[DFT (PBE)] Ti3CN2 in P-3m1, (10-10) surface, 7.9 Å film: average nearest-neighbor distance = 1.986 Å, film thickness measured between the outermost atomic centers = 6.606 Å, separation of the closest pair of atoms = 1.895 Å
[DFT (PBE)] orthorhombic SnSiGeC in Imm2, #44: mass density = 5.217 g/cc, average nearest-neighbor distance = 2.015 Å, unit cell dimension a = 3.151 Å, lattice parameter b = 11.83 Å, c-axis length = 7.908 Å, average bond length from Ge to its 4 closest atoms = 2.593 Å
[DFT (PBEsol)] hexagonal BaMoS3 in P63/mmc, #194: unit cell dimension a = 6.629 Å, c-axis length = 5.753 Å, mass density = 4.997 g/cc, average nearest-neighbor distance = 2.600 Å, separation of the closest pair of atoms = 2.421 Å
[hybrid DFT (HSE06)] (100) alpha-PbO2-type tin dioxide surface in Pbcn, #60, slab thickness = 4.8 Å: ionization potential (IP) = 9.03 eV; vs lab value: SnO2 (rutile, P42/mnm): ionisation energy = 8.5 eV
[rVV10] (111) L12 YIn3 surface, slab thickness = 10.5 Å (remark: doubtful): average DOS within approximately ±0.2 eV of the Fermi level = 0.549 states/eV per atom
[DFT (PBEsol)] (11-20) rhombohedral GePbCSn surface in R3m, #160, slab thickness = 4.1 Å: surface energy γ = 0.58 J/m^2
[DFT (PBEsol)] CrFeCoZn in F-43m: mean magnitude of the group velocity on the Fermi surface = 1.202 10⁵ m/s, spin polarisation of the electronic states near the Fermi level = 41.30 %, highest spin magnetic moment among all atomic sites = 2.609 μ_B
[DFT (PBEsol)] BaSrSb6 in P4/mmm: E_form = -0.45 eV atom⁻¹